compound  space group  case  functional  remark  result  expt.
BiGe₂SbSe₅  Cm  -  DFT-PBEsol  doubtful: it includes the strain energy of another functional's geometry  energy of formation -0.22 eV per atom  -
TiSi (titanium monosilicide)  Cmmm  (100) facet, 3.6 Å film  DFT-PBE  doubtful: it includes the strain energy of another functional's geometry  surface energy 1.47 J/m²  -
CuO (copper(II) oxide)  P4₂/mmc  (101) facet, 7.7 Å film  PBE+D3(BJ)  doubtful: it includes the strain energy of another functional's geometry  surface energy 0.99 J/m²  -
C49 zirconium disilicide  -  neutral Zr-site vacancy, 30-atom cell  DFT-PBEsol  -  density of states within about 0.4 eV of the Fermi level 0.237 states/eV per atom  -
beta-cristobalite silicon dioxide  I-42d  substitutional N on the O site, 1 in 16  HSE06@PBE  -  computed widest gap near the Fermi level 3.609 eV; computed gap between filled and empty levels 2.837 eV; net spin moment of the cell 1 μB; largest spin moment on one atom 0.286 μB  undoped SiO2 (phase not stated): band gap 9.0 eV (indirect)
Al₈In₂P₅Sb₅  Cm  -  DFT-PBEsol  -  volume 25.9 Å³ per atom  -
C₂TaTi  P4/mmm  -  revPBE  -  density of states within about 0.2 eV of the Fermi level 0.291 states/eV per atom; mean Fermi velocity 7.064 10⁵ m/s  -
zincblende gallium(III) phosphide  F-43m  (110) facet, 9.6 Å film  DFT-PBEsol  -  computed band gap 0.85 eV  bulk GaP (cubic, F-43m): band gap 2.26 eV (300 K)
LiGaS₂ (lithium gallium sulfide)  P3m1  (11-20) facet, 3.8 Å film  DFT (LDA)  doubtful: it includes the strain energy of another functional's geometry  surface energy 0.41 J/m²  -
fluorite-type platinum dialuminide  Fm-3m  (111) facet, 13.6 Å film  EAM (force field)  -  surface energy 1.05 J/m²  -
Mo₂S₆W  -  neutral Mo-on-W antisite defect in a sheet, 36-atom cell  DFT-PBEsol  -  ionization potential 5.91 eV  -
IrRu  P-6m2  (11-20) facet, 4.1 Å film  DFT-PBEsol  -  density of states within about 0.2 eV of the Fermi level 1.808 states/eV per atom  -
BiGa₃P₂  I-4m2  neutral Ga-site vacancy (next to 2 Bi and 2 P), 30-atom cell  PBEsol+D3(BJ)  -  computed gap between filled and empty levels 0.000 eV  -
ordered W₀.₅Mo₀.₅O₃  P4cc  -  DFT-PBEsol  -  volume 13.5 Å³ per atom  -
CdO₆Zn₅  R3  neutral O-site vacancy (site 2 of 4), 24-atom cell, from the pure elements  DFT-PBEsol  -  defect formation energy 3.25 eV  -
Ga₂GeSb₂Te₇  P3m1  substitutional Ti on the Ga site (site 1 of 2), 1 in 8  WC  -  density of states within about 0.4 eV of the Fermi level 0.400 states/eV per atom  -
L10 CuNi  -  -  DFT-r2SCAN  doubtful  density of states within about 0.4 eV of the Fermi level 1.051 states/eV per atom  -
Si (silicon)  P-1  neutral interstitial Li, 32-atom cell, from the pure elements  DFT-PBE  doubtful: it includes the strain energy of another functional's geometry  defect formation energy -0.06 eV  -
PbGe3Te4  Cm  neutral Ge-on-Te antisite (site 3 of 3), 24-atom cell, from the pure elements  MACE-MPA-0 (machine-learned potential)  -  defect formation energy 1.32 eV  -
Ba₂Bi₃  Immm  -  DFT-PBEsol  -  volume 37.8 Å³ per atom  volume 38.43 Å³/atom (293 K, diffraction)
SnGeSi4  P-1  -  DFT-r2SCAN  -  computed band gap 0.65 eV  -
LiFeAs (lithium iron arsenide)  P4/nmm  (100) facet, 3.8 Å film  revPBE  doubtful: it includes the strain energy of another functional's geometry  surface energy 0.92 J/m²  -
Al3As2Sb  P3m1  -  HSE06@PBE  -  computed band gap 1.34 eV  -
NbTe₄W  Pmn2₁  two-dimensional (2D) nanosheet, 1 layer  PBE+D3(BJ)  -  work function 4.70 eV  -